DFT results

tetragonal Au$_4$GeMg$_2$Zr in No. 123; DFT (LDA); volume: 17.3 Å³/atom
monoclinic CdInSr in No. 12; PET-OMat-S (machine-learned potential); volume: 30.2 Å³/atom
Ca2Ge in Fm-3m; PET-OMat-S (machine-learned potential); volume: 31.2 Å³/atom; vs experiment: Ca2Ge (P63mc): volume 31.39 Å³/atom (diffraction)
BaCaSr2Au8 in C2/m; r²SCAN+D3(BJ)-ATM; volume: 25.0 Å³/atom
trigonal MgPb$_2$SSe$_2$ in No. 164; TM; volume: 25.0 Å³/atom
trigonal BaBiMg$_2$Sb in No. 156; DFT-r2SCAN; volume: 33.4 Å³/atom
rhombohedral BaGa$_2$H$_6$ in No. 160; HSE06+D3(BJ); volume: 15.2 Å³/atom
trigonal BrCl$_2$K$_3$ in No. 164; DFT-PBEsol; volume: 31.6 Å³/atom
rhombohedral Ge$_2$SSe$_3$Sn$_2$ in No. 160, +0.75% uniaxial strain parallel to [11-20]; DFT-HSE06; volume: 25.0 Å³/atom
CuIn3As2S2 in P-4m2; DFT-HSE06; volume: 24.9 Å³/atom
hexagonal Cu$_2$Ti in No. 191; DFT-PBEsol; volume: 12.8 Å³/atom
MgZn4Se3Te2 in Cm, +1% biaxial strain in the (001) plane; DFT-r2SCAN; volume: 26.0 Å³/atom
monoclinic AlZn$_3$ in No. 12, (010) in-plane biaxial strain of +2%; r²SCAN+D4 (remark: doubtful: the k-mesh, or the interpolation on it, may be too coarse); volume: 14.9 Å³/atom
Ni4GaAs3 in P-6m2; DFT-r2SCAN; volume: 14.0 Å³/atom
hexagonal B$_2$Hf$_4$InP in No. 187; DFT-HSE06; volume: 17.7 Å³/atom
Ru2FePd5 in I4/mmm; HSEsol (remark: not the ground state; doubtful); volume: 14.2 Å³/atom